Computed values

MACE-MPA-0 (machine-learned potential) run on B2CO (space group P3m1) (remark: doubtful: it includes the strain energy of another functional's geometry) finished: ΔE_f = -0.79 eV/atom
PBE run on AlIn3P2Sb2 (space group Amm2) finished: ΔE_f = -0.16 eV/atom
PBEsol run on V3WC4 (space group P-3m1) finished: ΔE_f = -0.16 eV/atom
PET-OMat-S (machine-learned potential) run on Ga10Co2ScY (space group Pmmm) finished: ΔE_f = -0.44 eV/atom
PBE run on MoWTi2C4 (space group C2/m) finished: ΔE_f = -0.49 eV/atom
MACE-MPA-0 (machine-learned potential) run on TaScSbP (space group P-6m2), P-6m2-ordered, unlike-pair fraction 35% finished: ΔE_f = -0.81 eV/atom
PBEsol run on SnGeSb4Se8 (space group Cm) finished: ΔE_f = -0.21 eV/atom
MACE-MPA-0 (machine-learned potential) run on ZnMgSSe (space group P3m1) finished: ΔE_f = -1.00 eV/atom
PBEsol run on WNbO5 (space group Pmc21) finished: ΔE_f = -2.28 eV/atom
r²SCAN+D3(BJ) run on orthorhombic SiS2 (space group Ibam) finished: ΔE_f = -0.81 eV/atom [experimental value: formation enthalpy -250.6 kJ/mol, or -0.8658 eV/atom (298 K)]
rev-vdW-DF2 run on In3Al3AsSb5 (space group P3m1) finished: ΔE_f = -0.14 eV/atom
PBE run on wurtzite GaSb (space group P63mc) finished: ΔE_f = -0.16 eV/atom [experimental value: GaSb (F-43m): formation enthalpy -0.217 eV/atom (298 K)]
PBEsol run on Li2SeO (space group P63mc) finished: ΔE_f = -1.05 eV/atom
PBEsol run on breithauptite (NiSb) (space group P63/mmc) finished: ΔE_f = -0.32 eV/atom [experimental value: formation enthalpy -66 kJ/mol (298 K, thermochemical tables)]
MACE-MPA-0 (machine-learned potential) run on CaRuO3 (calcium ruthenium trioxide) (space group Imma) finished: ΔE_f = -1.94 eV/atom
BLYP run on Ru3CoSi8 (space group R-3m) (remark: doubtful: it includes the strain energy of another functional's geometry) finished: ΔE_f = -0.11 eV/atom
SevenNet-0 (machine-learned potential) run on TaP2 (tantalum diphosphide) (space group C2/m) finished: ΔE_f = -0.67 eV/atom
r2SCAN run on ordered VGe0.5Si1.5 (space group C2) finished: ΔE_f = -0.32 eV/atom
PBE+U run on VZnCoO4 (space group P4122) finished: ΔE_f = -1.97 eV/atom
PBE run on VTaN2 (space group P-6) finished: ΔE_f = -1.11 eV/atom
PBE run on GaNiPtFe (space group F-43m) finished: ΔE_f = -0.27 eV/atom
PBE run on Ti2CN (space group P3m1) finished: ΔE_f = -1.36 eV/atom
WC run on CuAlSe2 (space group Amm2) (remark: doubtful: it includes the strain energy of another functional's geometry) finished: ΔE_f = -0.36 eV/atom
LAK run on MoWS2Se2 (space group P3m1) (remark: doubtful: it includes the strain energy of another functional's geometry) finished: ΔE_f = -0.70 eV/atom